Computed values

When orthorhombic BiFe2O8Sb (space group Immm) is calculated with HSE06 hybrid DFT, the longest distance from Sb to its first shell of neighbours is 1.997 Å. When trigonal MoN2Ta3 (space group P3m1) (-3% isotropic strain within the (0001) plane) is calculated with HISS+SOC, the calculated band gap is 0.00 eV. When tetragonal Mo4Re (space group I4/m) is calculated with PET-OMat-S (machine-learned potential), the lowest optical phonon at the zone centre (negative if imaginary) is 103.3 cm⁻¹. We ran rVV10 on monoclinic C3HClS3 (space group P21/c) and found that its mean electron mass is 2.52 m_e. We ran HSE12 on Cs2SnCl2At2 (space group I4/mmm) (at 0.5 GPa) and found that its calculated smallest direct gap is 2.226 eV and its hole mass (harmonic mean over directions) is 0.304 m_e. When tetragonal Mn3Ni5 (space group I4/mmm) is calculated with PBEsol+SOC, the density of states within about 0.2 eV of the Fermi level is 0.998 states/eV per atom, the largest spin moment on one atom is 3.413 μB and the largest orbital moment on one atom, in size is 0.039 μB. When trigonal Au2Ca3Sb4Zn2 (space group P-3m1) (-2.4% isotropic strain within the (0001) plane) is calculated with r2SCAN meta-GGA, the strain normal to the (0001) plane is 1.968 %. When CdBi2O4 (space group C2/m) is calculated with DFT (PBEsol), the energy of formation is -1.10 eV/atom. We ran SevenNet-l3i5+D3(BJ) (machine-learned potential) on C3H5AuFN (space group P21/m) and found that its volume is 10.2 Å³/atom. We ran DFT (PBEsol) on monoclinic Hg2MgSTe2 (space group Cm) (at 2 gigapascals) (remark: doubtful: the gap is so narrow that the bands may be crossed or inverted) and found that its calculated band gap is 0.13 eV. We ran PET-OMat-S (machine-learned potential) on Y3In4Al2 (space group C2/m) and found that its volume is 24.0 Å³/atom. When rhombohedral AgGaS2 (space group R-3m) (strained +2.25% in shear between [11-20] and [1-100]) is calculated with r2SCAN+rVV10, the mean electron mass is 0.32 m_e. When monoclinic Cl6InK4Tl (space group C2/m) (+1% isotropic strain within the (010) plane) is calculated with HSE06 hybrid DFT, the calculated smallest direct gap is 4.365 eV, the energy relative to the unstrained cell is 0.597 meV/atom and the mean in-plane stress, positive in tension is 0.288 GPa. When cubic CoCu4Nb (space group F-43m) is calculated with r2SCAN meta-GGA, the volume is 12.3 Å³/atom. When In4GaP4Bi (space group R3m) is calculated with r2SCAN meta-GGA, the density of states within about 0.2 eV of the Fermi level is 0.096 states/eV per atom. When fcc Ir (space group Fm-3m) (+1.5% isotropic strain within the (110) plane) is calculated with MS2, the density of states within about 0.2 eV of the Fermi level is 0.912 states/eV per atom, the mean Fermi velocity is 7.805 10⁵ m/s, the energy relative to the unstrained cell is 15.98 meV/atom and the mean in-plane stress, positive in tension is 12.06 GPa. We ran PET-OMat-S (machine-learned potential) on tetragonal CrLaRuSi2 (space group I-4m2) and found that its volume is 17.9 Å³/atom. We ran DFT (PBEsol) on rhombohedral F6InSb (space group R-3) (remark: doubtful: it relaxed to a cell whose proportions differ from the given one's by over 8%) and found that its hole mass (harmonic mean over directions) is 1.352 m_e, its shear modulus (Hill average) is 13.19 GPa, its Young's modulus (Hill average) is 26.33 GPa, its elastic constant C11 is 23.99 GPa and its elastic constant C12 is -10.71 GPa. We ran rVV10 on C17H15NO4 (space group P1) and found that its calculated smallest direct gap is 2.266 eV. We ran r2SCAN meta-GGA on tetragonal Co8Fe2NbW (space group P-4m2) (remark: doubtful) and found that its energy of formation is 0.03 eV/atom. When rhombohedral CaF6Ni (space group R-3) (+3.6% isotropic strain within the (11-20) plane) is calculated with r2SCAN meta-GGA, the onset of strong absorption (10 per μm) is 2.845 eV, the extinction coefficient at 589 nm is 0.004, the refractive index at 193 nm is 0.040 and the extinction coefficient at 193 nm is 0.218. When orthorhombic InO3Sc (space group Pmn21) (with the lattice vectors of YScO3) is calculated with HSE06 hybrid DFT (remark: doubtful), the hole mass (harmonic mean over directions) is 1.964 m_e. We ran mTASK on orthorhombic Mg2N3P (space group Cmc21) (under uniaxial strain of +2.4% in the [010] direction, other dimensions fixed) and found that its calculated smallest direct gap is 6.449 eV. We ran DFT-LDA on trigonal Se (space group P3121) and found that its calculated band gap is 0.21 eV. In the lab, Se (P3121) shows a band gap of 1.79 eV (hexagonal (grey, metallic), 300 K). When kesterite Cu2GeS4Zn is calculated with HSE12s, the calculated smallest direct gap is 2.337 eV, the hole mass (harmonic mean over directions) is 0.573 m_e, the shear modulus (Hill average) is 34.84 GPa, the Young's modulus (Hill average) is 90.35 GPa, the elastic constant C11 is 101.8 GPa and the elastic constant C12 is 57.19 GPa. Measurements on it find a band gap of 2.25 eV (single crystal, spectroscopic ellipsometry at room temperature). When trigonal CGe3Si2 (space group P3m1) (under uniaxial strain of +1.5% in the [0001] direction) is calculated with r2SCAN meta-GGA, the lattice constant a is 3.684 Å, the lattice constant c is 18.77 Å, the density is 4.306 g/cm³, the mean distance to the nearest neighbour is 2.196 Å, the shortest distance from Ge to its first shell of neighbours is 2.035 Å and the longest distance from Ge to its first shell of neighbours is 2.493 Å. When orthorhombic SSeSn (space group Pbcm) is calculated with rVV10, the volume is 31.0 Å³/atom. When RbGeBiI6 (space group P312) is calculated with DFT (PBEsol) (remark: doubtful), the hole mass (harmonic mean over directions) is 6.547 m_e. When tetragonal ordered NaIn0.5Al0.5Te2 (space group I-4) is calculated with r2SCAN meta-GGA, the elastic constant C13 is 20.93 GPa, the elastic constant C33 is 19.98 GPa, the elastic constant C44 is 12.21 GPa, the Poisson's ratio (Hill average) is 0.358, the longitudinal speed of sound in a polycrystal is 2.820 km/s and the transverse speed of sound in a polycrystal is 1.327 km/s. When CoAgAl6 (space group P-6m2) is calculated with r2SCAN meta-GGA, the volume is 15.6 Å³/atom. When tetragonal Co2CrMoTi4 (space group P4/mmm) is calculated with vdW-DF-C09 (remark: doubtful: it includes the strain energy of another functional's geometry), the energy of formation is -0.23 eV/atom. When CoPdNi (space group Imm2) (-0.8% biaxial strain in the (001) plane) is calculated with MACE-MPA-0 (machine-learned potential), the energy relative to the unstrained cell is 1.532 meV/atom and the mean in-plane stress, positive in tension is -2.423 GPa.